With PBE+U, we obtain for perovskite scandium chromite a unit-cell edge length a of 5.411 Å, a unit-cell edge length b of 7.561 Å and a unit cell dimension c of 5.093 Å. In experiments on ScCrO3 (Pnma), a = 5.361, b = 7.385, c = 5.03 Å (1.5 K, neutron powder diffraction, on the paper's own axes).
With PBEsol, we obtain for trigonal AlGaInAs3 (P3m1) a unit-cell edge length a of 4.096 Å, a unit cell dimension c of 20.30 Å, a density ρ of 4.912 g cm⁻³ and an average nearest-neighbor distance of 2.497 Å.